According to PET-OMat-S (machine-learned potential), Hg₂LiNaI₆ in No. 8 has a shear modulus (Hill average) of 4.37 GPa, a Young's modulus (Hill average) of 11.24 GPa, a highest zone-centre vibration of the computed cell of 188.6 cm⁻¹, an energy of mixing from NaHgI3 and LiHgI3 in the C2/m structure of 2.834 meV/atom, a Poisson's ratio (Hill average) of 0.287 and a longitudinal speed of sound in a polycrystal of 1.726 km/s.
According to MACE-MPA-0 (machine-learned potential), Al₂ZnNiIr₂Zr₃ in No. 38 has a shear modulus (Hill average) of 52.12 GPa, a Young's modulus (Hill average) of 139.2 GPa, a Poisson's ratio (Hill average) of 0.336, a longitudinal speed of sound in a polycrystal of 4.795 km/s, a transverse speed of sound in a polycrystal of 2.386 km/s and an elastic Debye temperature of 310.9 K.
According to PET-OMAD-S (machine-learned potential), LaInGe in P3m1 has a shear modulus (Hill average) of 17.71 GPa, a Young's modulus (Hill average) of 47.43 GPa, an elastic constant C11 of 92.12 GPa, an elastic constant C12 of 31.49 GPa, an elastic constant C13 of 49.14 GPa and an elastic constant C33 of 45.47 GPa.
According to PET-MAD-S 1.6 (machine-learned potential), In₅P₂Sb₃ in No. 119 has a shear modulus (Hill average) of 23.27 GPa, a Young's modulus (Hill average) of 60.48 GPa, an elastic constant C11 of 86.63 GPa, an elastic constant C12 of 23.99 GPa, an elastic constant C13 of 39.97 GPa and an elastic constant C33 of 71.42 GPa.
According to PET-MAD-S 1.6 (machine-learned potential), SnPb₄BaS₆ in No. 12 has a shear modulus (Hill average) of 24.38 GPa, a Young's modulus (Hill average) of 62.67 GPa, a highest zone-centre vibration of the computed cell of 241.1 cm⁻¹, an energy of mixing from Ba5SnS6 and Pb5SnS6 in the C2/m structure of 2.969 meV/atom, a Poisson's ratio (Hill average) of 0.285 and a longitudinal speed of sound in a polycrystal of 3.558 km/s.
According to PET-MAD-S 1.6 (machine-learned potential), Rb₂SeCl₄IBr in No. 107 has a shear modulus (Hill average) of 6.85 GPa, a Young's modulus (Hill average) of 17.55 GPa, a highest zone-centre vibration of the computed cell of 262.0 cm⁻¹, a Poisson's ratio (Hill average) of 0.281, a longitudinal speed of sound in a polycrystal of 2.552 km/s and a transverse speed of sound in a polycrystal of 1.409 km/s.
According to PET-MAD-S 1.6 (machine-learned potential), TiCu3S4 in I-42m has a shear modulus (Hill average) of 18.33 GPa, a Young's modulus (Hill average) of 51.35 GPa, an elastic constant C11 of 102.6 GPa, an elastic constant C12 of 78.85 GPa, an elastic constant C13 of 77.44 GPa and an elastic constant C33 of 101.7 GPa.
At the MACE-MPA-0 (machine-learned potential) level, Ga₂Ni₂ScCa in No. 164 shows a shear modulus (Hill average) of 35.14 GPa, a Young's modulus (Hill average) of 89.38 GPa, an elastic constant C11 of 137.8 GPa, an elastic constant C12 of 57.89 GPa, an elastic constant C13 of 30.66 GPa and an elastic constant C33 of 93.42 GPa.
At the MACE-MPA-0 (machine-learned potential) level, Ta₈SiGe₃ in No. 89 shows a shear modulus (Hill average) of 89.01 GPa, a Young's modulus (Hill average) of 238.0 GPa, an elastic constant C11 of 367.8 GPa, an elastic constant C12 of 200.7 GPa, an elastic constant C13 of 188.7 GPa and an elastic constant C33 of 307.9 GPa.
At the vdW-DF2 level, HfAg₂Cl₆ in No. 162 shows a shear modulus (Hill average) of 4.97 GPa, a Young's modulus (Hill average) of 13.65 GPa, an elastic constant C11 of 35.87 GPa, an elastic constant C12 of 21.54 GPa, an elastic constant C13 of 7.46 GPa and an elastic constant C33 of 24.45 GPa.
According to SevenNet-0 (machine-learned potential), CuInGe2O6 in R3 has a shear modulus (Hill average) of 63.12 GPa, a Young's modulus (Hill average) of 165.1 GPa, an elastic constant C11 of 277.0 GPa, an elastic constant C12 of 137.8 GPa, an elastic constant C13 of 79.42 GPa and an elastic constant C33 of 186.1 GPa.
According to PBEsol, NbTa₃Cu₄O₁₂ in No. 5 has a shear modulus (Hill average) of 26.43 GPa, a Young's modulus (Hill average) of 67.82 GPa, a highest zone-centre vibration of the computed cell of 902.0 cm⁻¹, an energy of mixing from CuNbO3 and CuTaO3 in the C2/m structure of 1.119 meV/atom, a Poisson's ratio (Hill average) of 0.283 and a longitudinal speed of sound in a polycrystal of 3.664 km/s.
According to PET-OMAD-S (machine-learned potential), NbSiC₂ in No. 160 has a shear modulus (Hill average) of 77.50 GPa, a Young's modulus (Hill average) of 205.5 GPa, an elastic constant C11 of 330.4 GPa, an elastic constant C12 of 103.3 GPa, an elastic constant C13 of 133.6 GPa and an elastic constant C33 of 373.5 GPa.
According to PET-OMAD-S (machine-learned potential), löllingite (iron diarsenide) (external pressure of 4 GPa) has a shear modulus (Hill average) of 90.21 GPa, a Young's modulus (Hill average) of 227.9 GPa, a Poisson's ratio (Hill average) of 0.263, a longitudinal speed of sound in a polycrystal of 5.955 km/s, a transverse speed of sound in a polycrystal of 3.376 km/s and an elastic Debye temperature of 459.5 K. When FeAs2 (Pnnm) at ambient pressure is measured, the Debye temperature is 510 K (single crystal, calorimetric, specific heat).
According to PET-OMAD-S (machine-learned potential), In₂NiPd in No. 225 has a shear modulus (Hill average) of 32.79 GPa, a Young's modulus (Hill average) of 90.59 GPa, an elastic constant C11 of 148.7 GPa, an elastic constant C12 of 116.8 GPa, an elastic constant C44 of 52.86 GPa and a Poisson's ratio (Hill average) of 0.382.
According to PBEsol, Cs3TaO8 in I-42m has a shear modulus (Hill average) of 11.86 GPa, a Young's modulus (Hill average) of 31.45 GPa, an elastic constant C11 of 65.40 GPa, an elastic constant C12 of 22.86 GPa and an elastic constant C13 of 15.67 GPa.